W<sub>2</sub>MoS<sub>4</sub>Te<sub>2</sub> (No. 8) was studied in r2SCAN+D3(BJ), where its formation energy equals -0.7 eV per atom.
Sr2LaInTe4 (P2/m) was studied in mBEEF, where its formation energy equals -1.5 eV per atom.
TlGaTe<sub>2</sub> (No. 140) was studied in r²SCAN, where its volume equals 32 Å³ per atom. When it is measured, the volume is 30.48 Å³/atom (diffraction).
AgFeClBr<sub>3</sub> (No. 1) was studied in PBEsol, where its calculated band gap equals 0.9 eV.
Within PBEsol, In<sub>8</sub>P<sub>3</sub>Sb<sub>5</sub> (No. 21) is found to have a volume of 24 Å³ per atom.
ZrSn<sub>2</sub>S<sub>4</sub>Se<sub>2</sub> (No. 12) (ε<sub>biax</sub> = +3% in the (001) plane, all other strains zero) was studied in optB88-vdW, where its energy relative to the unstrained cell equals 17.18 meV/atom and its mean in-plane stress, positive in tension equals 3.367 GPa.
Mn<sub>3</sub>CoAl<sub>4</sub> (No. 123) was studied in MACE-MPA-0 (machine-learned potential), where its elastic constant C44 equals 127.1 GPa, its Poisson's ratio (Hill average) equals 0.254, its longitudinal speed of sound in a polycrystal equals 6.880 km/s, its transverse speed of sound in a polycrystal equals 3.952 km/s and its elastic Debye temperature equals 557.7 K.
Mg<sub>2</sub>Ta<sub>2</sub>O<sub>7</sub> (No. 12) (-1.5% strain applied along the [100] axis) was studied in GAM, where its hole mass (harmonic mean over directions) equals 1.677 m_e, its median energy of the optical transitions equals 8.465 eV, its energy relative to the unstrained cell equals 1.239 meV/atom and its uniaxial stress, positive in tension equals -1.844 GPa.
Within LDA, Ru<sub>3</sub>Si (No. 225) is found to have a magnetic moment of 0.2 μB per atom.
Within r²SCAN, Mg<sub>6</sub>ZnAl (No. 38) is found to have a density of states within about 0.4 eV of the Fermi level of 0.361 states/eV per atom and an energy relative to the P4/mmm order of 0.386 meV/atom.
La2ScSn2 (Immm) was studied in OFR2, where its density of states within about 0.2 eV of the Fermi level equals 0.934 states/eV per atom.
Ta<sub>2</sub>Pd<sub>4</sub>Cu<sub>3</sub> (No. 12) was studied in PBEsol, where its volume equals 14 Å³ per atom.
Within HSE06, CrPd<sub>12</sub>Zn<sub>3</sub> (No. 123) is found to have a magnetic moment of 0.1 μB per atom.
Within HSE06, Pb<sub>3</sub>Zn<sub>2</sub>SeTe<sub>4</sub> (No. 160) is found to have a density of states within about 0.2 eV of the Fermi level of 0.041 states/eV per atom.
Within BLYP, TaIr<sub>2</sub> (No. 63) (remark: doubtful: it includes the strain energy of another functional's geometry) is found to have a formation energy of -0.6 eV per atom.
TaW<sub>2</sub>N<sub>3</sub> (No. 155) (at the lattice parameters of TaV<sub>2</sub>N<sub>3</sub>) was studied in HSE06, where its elastic constant C33 equals 1174 GPa, its elastic constant C44 equals 285.3 GPa, its Poisson's ratio (Hill average) equals 0.298, its longitudinal speed of sound in a polycrystal equals 7.594 km/s, its transverse speed of sound in a polycrystal equals 4.073 km/s and its elastic Debye temperature equals 647.0 K.
Cr (Im-3m) (+0.5% biaxial strain in the (001) plane) was studied in PET-MAD-S 1.6 (machine-learned potential), where its energy relative to the unstrained cell equals 0.780 meV/atom and its mean in-plane stress, positive in tension equals 2.110 GPa.
fcc Ir (No. 225) (under +1.5% shear between [110] and [001]) was studied in r2SCAN-L, where its density of states within about 0.2 eV of the Fermi level equals 0.985 states/eV per atom, its mean Fermi velocity equals 7.423 10⁵ m/s, its energy relative to the unstrained cell equals 2.562 meV/atom and its shear stress equals 3.775 GPa.
Within PBEsol, Ta<sub>2</sub>Mn<sub>3</sub>Al (No. 123) (-3.6% biaxial strain parallel to (110)) is found to have a lattice constant a of 3.025 Å, a lattice constant c of 8.459 Å, a density of 11.90 g/cm³, a mean distance to the nearest neighbour of 2.489 Å, a shortest distance from Ta to its first shell of neighbours of 2.508 Å and a longest distance from Ta to its first shell of neighbours of 3.025 Å.
Within MACE-MPA-0+D3(BJ) (machine-learned potential), CdHgZn4Se6 (P3m1) (remark: without LO-TO splitting) is found to have a highest zone-center phonon of 229 cm⁻¹.
Cu<sub>2</sub>Ga<sub>2</sub>SSe<sub>3</sub> (No. 1) was studied in r²SCAN, where its calculated band gap equals 0.7 eV. Experiment gives CuGaS0.5Se1.5 (alloy, I-42d) an optical gap of 1.67 eV (absorption).
V2C (P-3m1) was studied in r²SCAN, where its volume equals 11 Å³ per atom. As measured, V2C (Pbcn) has a volume of 10.99 Å³/atom (diffraction).
Within PBEsol, Mn<sub>3</sub>Co<sub>4</sub>Al (No. 65) (+1.5% biaxial strain parallel to (001)) is found to have a density of states within about 0.2 eV of the Fermi level of 0.634 states/eV per atom, a spin polarisation near the Fermi level of 86.50 %, a largest spin moment on one atom of 2.706 μB, an energy relative to the unstrained cell of 4.816 meV/atom and a mean in-plane stress, positive in tension of 4.564 GPa.
SrPdSb<sub>2</sub>O<sub>6</sub> (No. 146) (at the lattice parameters of SrPdBi<sub>2</sub>O<sub>6</sub>) was studied in r²SCAN, where its electron effective mass equals 1.13 electron masses.